Computed values

With r2SCAN, we obtain for AlIn3P4 [P-43m] (+2% uniaxial strain along [110]) an average volume per atom of 25 Å^3/atom.
Calculations on orthorhombic NbCrN₂ [Pmm2] (uniaxial strain ε = +2.4% along [001]) with PBEsol yield a N(E) within ~0.2 eV of EF of 0.479 states/eV per atom, a Fermi velocity averaged over the Fermi surface of 2.551 10⁵ m/s, an energy difference ΔE with respect to the unstrained lattice of 9.327 meV atom⁻¹ and a tension-positive uniaxial stress of 13.31 GPa.
With PBEsol, we obtain for orthorhombic HfWCo [Fmmm] (ε_biax = -1.5% in the (100) plane) an average volume per atom of 15 Å^3/atom.
With PBEsol, we obtain for tetragonal Nb₂CN [P4/mmm] (ε_biax = -1% in the (001) plane) an average volume per atom of 11 Å^3/atom.
Experiment gives BaAg2S2 (P-3m1) a volume of 23.97 Å³/atom (diffraction). With PBEsol, we obtain for trigonal BaAg₂S₂ [P-3m1] an average volume per atom of 23 Å^3/atom.
Calculations on RhCuAl2 [Fm-3m] (+1.12% shear strain between [001] and [110]) with PBE yield a N(E) within ~0.2 eV of EF of 0.361 states/eV per atom, a Fermi velocity averaged over the Fermi surface of 8.358 10⁵ m/s and an energy difference ΔE with respect to the unstrained lattice of 0.437 meV atom⁻¹.
Calculations on tetragonal Cs₂TlBiBr₆ [I4/mmm] with PBE+D3(BJ) yield an average volume per atom of 43 Å^3/atom.
With r2SCAN, we obtain for tetragonal K₂HgO₂ [I4/mmm] a calculated direct band gap of 2.589 eV.
With PET-OMat-S (machine-learned potential), we obtain for orthorhombic BAlPSb [Pmm2] a lowest zone-centre optic mode frequency (negative when imaginary) of 123.5 cm^-1.
With PBE, we obtain for monoclinic FeCoGeSi [P2₁] (ε_biax = +0.5% in the (001) plane) a magnetization M of 0.3 μ_B/atom.
With PBEsol, we obtain for monoclinic In₂GaAlO₆ [Cm] a calculated Eg of 1.8 eV.
With PBE, we obtain for cubic CdZnAl₄O₈ [F-43m] (uniaxial strain ε = +4.5% along [110]) a calculated direct band gap of 2.858 eV.